Computed values

formula & space group & functional & shear modulus of elasticity [GPa] & elastic modulus (E) [GPa] & measured \\
\hline
K4SnCl6 & R-3c & r²SCAN+rVV10 & 9 & 24 & - \\
Pd3As & Pnma & r²SCAN & 24 & 68 & - \\
Mg7CrMo16O32 & I222 & r²SCAN+U & 42 & 117 & - \\
In$_2$SSe$_2$ & #109 & r²SCAN & 9 & 24 & - \\
Nb$_2$O$_{11}$Sb$_4$ & #2 & r²SCAN & 34 & 82 & - \\
Li$_{24}$Nb$_7$O$_{32}$W & #8 & r²SCAN & 63 & 157 & - \\
PSY & #62 & r²SCAN+rVV10 & 58 & 144 & - \\
barium hexafluorosilicate & #216 & r²SCAN & 9 & 25 & - \\
Cu2HgGeTe3S & Cm & r²SCAN+rVV10 & 23 & 61 & - \\
Cd$_3$MgSe$_4$ & #215 & r²SCAN & 16 & 43 & - \\
AuIn$_3$Pd$_5$ & #193 & r²SCAN & 35 & 98 & - \\
FeTi$_3$ & #71 & r²SCAN & 66 & 168 & - \\
Ag$_2$S$_2$SnTe & #36 & r²SCAN+rVV10 & 11 & 32 & - \\
CdCu$_4$S$_8$Sn$_2$Zn & #111 & r²SCAN+rVV10 & 27 & 74 & - \\
AuBa$_2$O$_4$Sc & #123 & r²SCAN & 36 & 97 & - \\
Re & Fm-3m & r²SCAN & 197 & 505 & Re (P63/mmc): shear modulus 176 GPa (polycrystal, 293 K), Young's modulus 463 GPa \\